Simulation summary

According to DFT (r2SCAN), a W(Nb) center in Cu3Au-type Ir3Nb (1 in 8) has a N(E) within ~0.4 eV of EF of 0.364 states/eV per atom.
At the DFT-PBEsol level, a Hf(Ti) center (site 5 of 5) in VTi7Si8 (space group No. 47) (7.14% Hf) shows a N(E) within ~0.4 eV of EF of 0.637 states/eV per atom.
According to SevenNet-l3i5 (machine-learned potential), MoNb4 (space group No. 87) has a ΔHf of -0.05 eV per atom.
According to DFT (LDA), a Cu(Fe) center (next to 6 Fe, 4 Ti and 4 Zr) in Fe3Ti2Zr (space group No. 123) (1 in 12) has a N(E) within ~0.4 eV of EF of 0.668 states/eV per atom.
According to MS-B86bl, a (100)-cut slab of Sn2ZnPdSr (about 9 Å thick (on the ordered crystal's own axes), with Au for the outermost Pd) has an electron work function of 3.83 eV.
At the DFT (r2SCAN) level, TiHfO (space group No. 10) shows a length of lattice vector a of 5.012 Å, a unit-cell edge length b of 3.093 Å, a c of 5.315 Å, a mass per unit volume of 9.771 g/cm³, a nearest-neighbor distance averaged over all atoms of 2.212 Å and an avg. distance from Ti to its 3 NNs of 2.216 Å.
According to hybrid DFT (HSE06), a Se(i)^{0} center in Cr4GeSe8 (space group No. 216) (26-atom cell, from the pure elements) (remark: doubtful: it includes the strain energy of another functional's geometry) has a formation enthalpy of 2.14 eV.
At the PBEsol+D3(BJ) level, a Ge(As) center in Cu6BaAs2 (space group No. 123) (25% Ge) shows a N(E) within ~0.4 eV of EF of 0.343 states/eV per atom.
At the MACE-MPA-0 (machine-learned potential) level, a V(Pd)^{0} center in Ni3PdB2 (space group No. 42) (36-atom cell, from the pure elements) shows a formation enthalpy of 1.01 eV.
At the r²SCAN+rVV10 level, a Ni(Mg)^{0} center in GaNiRuMg (space group No. 216) (32-atom cell, from the pure elements) (remark: doubtful) shows a formation enthalpy of 0.37 eV.
At the rSCAN level, a (100) slab of Cs2TeCl4Br2 (space group No. 139) (11.3 Å film) shows a VBM depth below vacuum of 6.53 eV.
At the hybrid DFT (HSE06) level, a (110) slab of TaRb3Se2Po2 (space group No. 42) (8.5 Å film) shows an EA of 2.81 eV.
At the DFT (r2SCAN) level, a Mn(Cr) center in CrNa3H6 (space group No. 148) (1 in 7) shows a total spin magnetic moment of the cell of 20 μ_B and a largest atomic spin magnetic moment of 2.285 μ_B.
At the DFT (r2SCAN) level, FeUSi (space group No. 62) shows a length of lattice vector a of 7.259 Å, a unit-cell edge length b of 3.855 Å, a c of 6.443 Å, a mass per unit volume of 11.86 g/cm³, a nearest-neighbor distance averaged over all atoms of 2.456 Å and a min. internuclear distance of 2.324 Å. Experiment gives it a = 6.996, b = 4.06, c = 6.856 Å (diffraction, on the paper's own axes).
According to BEEF-vdW, an In(Ge) center (site 5 of 8) in Sn3Ge8Si3 (space group No. 8) (1 in 16) (remark: doubtful: it includes the strain energy of another functional's geometry) has a substitutional energy of 0.42 eV.
At the DFT (LDA) level, a Pb(As) center in RbCs2AsF6 (space group No. 225) (1 in 4) (remark: doubtful: the moment doesn't fit the electron count, so bands are partly filled on this k-mesh) shows a total spin magnetic moment of the cell of 0.751 μ_B and a largest atomic spin magnetic moment of 0.462 μ_B.
According to DFT (r2SCAN), Y3Pt2Ni (space group P4/mmm) has a length of lattice vector a of 3.449 Å.
At the HSE12 level, a (110) slab of CuPd5Mg4 (space group No. 123) (8.9 Å film) (remark: doubtful: it includes the strain energy of another functional's geometry) shows a surface energy γ of 1.20 J/m².
According to hybrid DFT (HSE06), an Y(Al)^{0} center (5-fold site) in Al4AuPdY2 (space group No. 38) (32-atom cell) has a N(E) within ~0.4 eV of EF of 0.256 states/eV per atom.
According to TM, the (110) surface of FeSi2 (space group Fm-3m) (7.6 Å film) has an electron work function of 4.82 eV. As measured, FeSi2 (Cmce) has a work function of 4.7 eV (film, ultraviolet photoelectron spectroscopy).
At the hybrid DFT (HSE06) level, a (001) slab of Ni5Pt6P (space group No. 71) (11.5 Å film) (remark: doubtful: it includes the strain energy of another functional's geometry) shows a surface energy γ of 1.90 J/m².
At the DFT (LDA) level, a Ta(Ga) center in hexagonal GaP (1 in 18) shows a total spin magnetic moment of the cell of 1.909 μ_B and a largest atomic spin magnetic moment of 0.888 μ_B.
At the DFT-PBEsol level, a V(Te)^{0} center in Y4C2Te (space group No. 11) (28-atom cell, from the pure elements) shows a formation enthalpy of 3.80 eV.
At the DFT (r2SCAN) level, Ge4Sn2STe5 (space group No. 8) (remark: doubtful) shows a volume of 28.5 A^3/atom.
At the optPBE-vdW level, CrPO5 (space group No. 85) shows a volume of 11.7 A^3/atom.
According to PET-MAD-S 1.6+D3(BJ) (machine-learned potential), LiLuF4 (space group I41/a) has a volume of 11.3 A^3/atom.
At the DFT-PBEsol level, a (110) slab of HgSr2Ge (space group No. 225) (13.6 Å film) (remark: doubtful) shows an electron work function of 2.99 eV.
At the DFT-PBEsol level, Ga4InCuSe8 (space group No. 111) shows a theoretical largest gap near EF of 0.370 eV and a theoretical E_LUMO − E_HOMO of 0.370 eV.
At the DFT (r2SCAN) level, a Se(Br) center (site 1 of 3) in GaNaBr4 (space group No. 62) (1 in 16) shows a total spin magnetic moment of the cell of 1 μ_B and a largest atomic spin magnetic moment of 0.544 μ_B.
According to DFT (r2SCAN), Cu substituting for Nb (site 2 of 2) in NbIr (space group Pmma) (1 in 12) has a N(E) within ~0.4 eV of EF of 0.732 states/eV per atom.
According to DFT (r2SCAN), Ni3Pt (space group P63/mmc) has a length of lattice vector a of 5.145 Å, a c of 4.167 Å, a mass per unit volume of 12.90 g/cm³, a nearest-neighbor distance averaged over all atoms of 2.531 Å and an avg. distance from Pt to its 12 NNs of 2.575 Å.
According to rev-vdW-DF2, a (100) slab of Ba2Ca2SbBiS (space group No. 107) (10.4 Å film) (remark: doubtful: it includes the strain energy of another functional's geometry) has a surface energy γ of 0.63 J/m².